compound  space group  system  theory  remark  result  measured
Hf3Zr2N6  C2/m  -  DFT-r2SCAN  -  calculated density 9.62 g/cm³; energy relative to the most stable decomposition products 34 meV/atom; E_coh per atom 7.25 eV/atom; Fermi-level density of states 0.23 per eV per atom  -
Ba2PN3  Cmcm  -  DFT-PBE  -  magnetic moment 0.00 Bohr magnetons per atom  -
TaNiIr2  Ama2  -  DFT-r2SCAN  -  E_f -0.58 eV/atom  -
Mn3WO6  R3  -  DFT-PBE  -  calculated lowest direct bandgap 1.08 eV  -
AlHTe  R-3  -  DFT-HSE06  -  calculated lowest direct bandgap 3.81 eV  -
Mg2SnF6  P-31m  -  DFT-HSE06  -  magnetic moment 0.00 Bohr magnetons per atom  -
RbRuF6  R-3m  -  DFT-r2SCAN  -  magnetic moment 0.00 Bohr magnetons per atom  -
Mn2Si  P-3m1  -  DFT-PBE  -  calculated density 6.81 g/cm³; energy relative to the most stable decomposition products 33 meV/atom; E_coh per atom 4.44 eV/atom; Fermi-level density of states 0.73 per eV per atom  Mn2Si (phase not stated): density 6.2 g/cm³ (288 K)
CaMnCoGe2  P4/mmm  -  DFT-r2SCAN  -  E_f -0.44 eV/atom  -
Ba2AgO2Cl  R-3m  -  DD-r2SCANH with spin-orbit coupling  -  calculated VBM–CBM gap 5.15 eV  -
double perovskite Ba2YTaO6  Fm-3m  compare: mixture  LDA against the same mixture  -  formation energy with respect to competing phases (LDA) -87 meV/atom  -
Mn4FeAu  P4/mmm  -  DFT-r2SCAN  -  E_f -0.11 eV/atom  -
GdAg2  I4/mmm  -  DFT-r2SCAN  -  magnetic moment 0.00 Bohr magnetons per atom  -
CsCuO  Cmcm  -  r2SCAN+rVV10  -  E_f -1.09 eV/atom  -
MgSiAs2  C222  -  QSGW with the vertex  -  QP energy gap at the vertex-corrected QSGW level 1.94 eV; minimum direct band gap from QSGW with vertex corrections 1.94 eV  MgSiAs2 (I-42d): band gap 1.83 eV, optical gap 1.83 eV (at an unstated temperature)
Li3Bi  P3m1  -  DFT-r2SCAN  -  E_f -0.61 eV/atom  Li3Bi (Fm-3m): formation enthalpy -55.5 kcal/mol (298 K)
LuHS2  Cmc2_1  -  r2SCAN+rVV10  -  calculated density 4.59 g/cm³; energy relative to the most stable decomposition products 27 meV/atom; E_coh per atom 4.75 eV/atom  -
Pb3PO2F7  Pm  -  DFT-HSE06  -  calculated lowest direct bandgap 6.21 eV  -
SrCaSi  Pnma  -  r2SCAN+rVV10  -  average volume per atom 29.9 A^3/atom  volume 30.63 Å³/atom (diffraction)
Li2PtO3  C2/m  -  r2SCAN+rVV10  -  E_f -1.52 eV/atom  -
Ta4CPS  R-3m  -  r2SCAN+rVV10  -  average volume per atom 15.6 A^3/atom  -
CsNa2BO3  Pmmn  -  r2SCAN+rVV10  -  average volume per atom 14.1 A^3/atom  volume 14.52 Å³/atom (diffraction)
Sr3Fe2O4Cl2  I4/mmm  -  r2SCAN linear response  -  width of the magnon spectrum calculated by linear response 93 meV; Curie-Weiss temperature from linear response -582 K; spin-wave speed c from linear-response exchange parameters 34.6 km/s  -
SbCl2F3  Cm  -  DFT-r2SCAN  -  calculated density 3.04 g/cm³; energy relative to the most stable decomposition products 16 meV/atom; E_coh per atom 3.08 eV/atom  -
LuHfO3F  P2_1  -  DFT-HSE06  -  E_f -3.75 eV/atom  -
Re3Cl13  P1  -  r2SCAN+rVV10  -  E_f -0.82 eV/atom  -
Au2HgP2  Cmcm  -  r2SCAN+rVV10  -  magnetic moment 0.00 Bohr magnetons per atom  -
BaZnSn2S6  P1  -  DFT-HSE06  -  calculated lowest direct bandgap 2.85 eV  -
Li3Mg3GaGe2  P-62m  -  DFT-PBE  -  magnetic moment 0.00 Bohr magnetons per atom  -
CaPb2UO6  P21/c  -  r2SCAN+rVV10  -  E_f -2.56 eV/atom  -
AgAl2Cl8  C2/m  -  r2SCAN+rVV10  the magnetic order is undecided  magnetic moment 0.00 Bohr magnetons per atom  -
Ir2Zn3Sn  Cmcm  -  DFT-r2SCAN  -  magnetic moment 0.00 Bohr magnetons per atom  -